Simulation summary

Crystal; Space group; Theory; Calculated VBM–CBM gap [eV]; expt.
niobium oxytriiodide (NbOI3); C2; hybrid DFT (HSE06); 1.53; -
CaLaNO; P4/mmm; hybrid DFT (HSE06); 1.06; -
AcRh2Sn; R-3m; DFT (r2SCAN); 0.00; -
CdO6TiU; P-31c; DFT (r2SCAN); 2.23; -
LaNi2GeN; Cmcm; hybrid DFT (HSE06); 0.00; -
thorium tritelluride (ThTe3); Cmcm; hybrid DFT (HSE06); 0.76; -
Bi3Te6Y; P21/m; hybrid DFT (HSE06); 1.01; -
O10Pb2RbTa3; P4/mmm; hybrid DFT (HSE06); 3.14; -
Cu3O6Sr2Y; P4/mmm; hybrid DFT (HSE06); 2.68; -
Br2OS; Pca21; hybrid DFT (HSE06); 3.62; -
SrGa2Se2S2; Cccm; hybrid DFT (HSE06); 3.23; -
CaFeNbO7Zr; Cc; hybrid DFT (HSE06); 3.74; -
SrMgCl4; I41/a; hybrid DFT (HSE06); 6.70; -
CsF6GeTl; P312; DFT (r2SCAN); 5.10; -
Ag2SO4; I-42m; hybrid DFT (HSE06); 2.62; Ag2SO4 (Fddd): optical gap = 3.86 eV (at room temperature, by diffuse reflectance, on a polycrystalline sample)
Cl6CsInSc; P312; hybrid DFT (HSE06); 0.96; -